DFT results

crystal & space group & case & functional & remark & result & measured \\
\hline
CsVCl6 & F-43m, cubic & - & AM05 & doubtful & hole effective mass (harmonic mean over directions) 3.241 m₀ & - \\
YZrAl6 & P-6m2, hexagonal & - & PET-OMat-S (machine-learned potential) & - & VRH shear modulus G 45.63 GPa; Young's modulus (Voigt–Reuss–Hill average) 115.6 GPa; elastic modulus C11 122.9 GPa; elastic modulus C12 56.61 GPa; elastic modulus C13 60.51 GPa; elastic modulus C33 144.5 GPa & - \\
La4S2TeSeH4 & C2/m & +1.5% biaxial strain in the (010) plane, other dimensions held & GGA-PBEsol & - & strain energy 4.719 meV/atom; average in-plane normal stress (+ tensile, − compressive) 2.584 GPa & - \\
beta-aluminum titanate & Cmcm, orthorhombic & +2% uniaxial strain along [001], other dimensions held & HISS & - & computed energy band gap 5.57 eV & - \\
Si4Ge3Sn & Cm & -1% biaxial strain in the (001) plane & r²SCAN & - & atomic volume 23.1 Å³ per atom & - \\
IrPt4 & I4/m, tetragonal & -2% uniaxial strain along [110] & HSE & - & lowest q = 0 optical phonon frequency ν_opt (minus sign if imaginary) 86.51 cm-1 & - \\
TaRu & Cmmm, orthorhombic & - & GGA-PBEsol & - & atomic volume 15.5 Å³ per atom & TaRu (P4/mmm): volume 15.37 Å³/atom (diffraction) \\
Sc2Co3Ga & R-3m, rhombohedral & at 10 GPa & PBEsol+DMFT & - & largest long-lived d-shell local moment in the paramagnetic state 0.235 μ_B; largest instantaneous d-electron local moment 1.427 μ_B; mass enhancement m*/m 1.360 & - \\
ScMoN3 & Ama2, orthorhombic & +1.5% biaxial strain in the (100) plane & GGA-PBEsol & - & strain energy 3.430 meV/atom; average in-plane normal stress (+ tensile, − compressive) 2.775 GPa & - \\
In2SnF4 & I4/mmm, tetragonal & - & HISS & - & computed energy band gap 1.58 eV & - \\
Sc2Se3 & Immm & +0.5% uniaxial strain along [010] & PBEsol on HSE06 bands + SOC & - & isotropic average of the electron mobility at T = 300 K 86.80 cm2/V·s; electron mobility parallel to the applied stress at 300 K 36.67 cm2/V·s; electron mobility μe at 300 K averaged over directions normal to the stress axis 111.9 cm2/V·s; directionally averaged hole mobility at 300 K 155.4 cm2/V·s; hole mobility along the stress direction at 300 K 134.7 cm2/V·s; μp (⊥ stress, avg., 300 K) 165.8 cm2/V·s & - \\
calcium stannate & Cmcm, orthorhombic & +1% uniaxial strain along [100] & r2SCAN0 & - & computed energy band gap 5.38 eV & unstrained CaSnO3 (Pnma): optical gap 4.44 eV (at an unstated temperature) \\
PbZn3Se3Te & R3m, rhombohedral & - & PET-OMAD-S (machine-learned potential) & - & atomic volume 27.1 Å³ per atom & - \\
Ir2CdGa & P4/mmm, tetragonal & - & HSE & without LO-TO splitting & highest optical phonon frequency at Γ 227 cm-1 & - \\
BeZn4SSe4 & R3m, rhombohedral & - & MACE-MPA-0 (machine-learned potential) & - & elastic modulus C44 25.83 GPa; ν (Hill average) 0.297; longitudinal wave velocity of the polycrystalline aggregate 4.692 km s⁻¹; polycrystalline shear wave velocity 2.522 km s⁻¹; θD from elastic constants 300.3 K & - \\
Bi4Se2S & R-3m & at 4.5 GPa & LDA & - & computed energy band gap 0.00 eV & - \\
TaNb2Mo2Rh & I4mm & - & PET-MAD-S 1.6 (machine-learned potential) & - & formation enthalpy -0.29 eV atom⁻¹ & - \\
Mg2Zn3STe4 & R3m & - & GGA-PBEsol & - & lowest q = 0 optical phonon frequency ν_opt (minus sign if imaginary) 22.23 cm-1 & - \\
Ca2IrPt3 & R-3m, rhombohedral & - & AM05 & - & formation enthalpy -0.75 eV atom⁻¹ & - \\
MgCd2Zn3S6 & P3m1, trigonal & - & r2SCAN+D3(BJ)-ATM & - & effective mass of electrons 0.20 m₀ & - \\
Mg2MnHgTe4 & P3m1, trigonal & - & r²SCAN & not the ground state & effective mass of electrons 0.15 m₀ & - \\
CsVBr6 & C2/m & - & GGA-PBEsol & without LO-TO splitting & highest optical phonon frequency at Γ 217 cm-1 & - \\
ordered Hf0.5Zr0.5B2 & Immm, orthorhombic & on the lattice of HfTaB4 & BEEF-vdW & - & DOS within ~0.2 eV of EF 0.101 states/eV per atom & - \\
In3Ga3Sb2As3P & Cm, monoclinic & - & r²SCAN & - & atomic volume 27.0 Å³ per atom & - \\
MgCd2Se2Te & Cm, monoclinic & - & GGA-PBEsol & - & formation enthalpy -0.69 eV atom⁻¹ & - \\
Rb2NbSeBr5 & I4mm, tetragonal & - & HSE & - & computed energy band gap 2.14 eV & - \\
TaNbCu3Al3 & P4mm, tetragonal & +3% biaxial strain in the (001) plane, other dimensions held & rev-vdW-DF2 & - & DOS within ~0.2 eV of EF 0.543 states/eV per atom & - \\
La3Au & P4/mmm, tetragonal & - & r2SCAN+D4 & - & formation enthalpy -0.40 eV atom⁻¹ & - \\
La2InTe & P4/mmm & - & r2SCAN+rVV10 & - & atomic volume 34.5 Å³ per atom & - \\
ordered Cd0.625Hg0.375S & P3m1, trigonal & -2% biaxial strain in the (0001) plane & r2SCAN+D3(BJ)-ATM+SOC & - & atomic volume 24.7 Å³ per atom & - \\
Sr2Ge4Sb3As & Cm & - & HSE & - & computed energy band gap 0.27 eV & - \\
Cu3Zn & Pmm2 & - & r²SCAN & - & DOS within ~0.2 eV of EF 0.251 states/eV per atom; ⟨vF⟩ 10.32 10⁵ m/s; polarization-averaged intraband plasma energy 8.322 eV; (ρλ)_avg over directions 8.063 10⁻¹⁶ Ω m² & - \\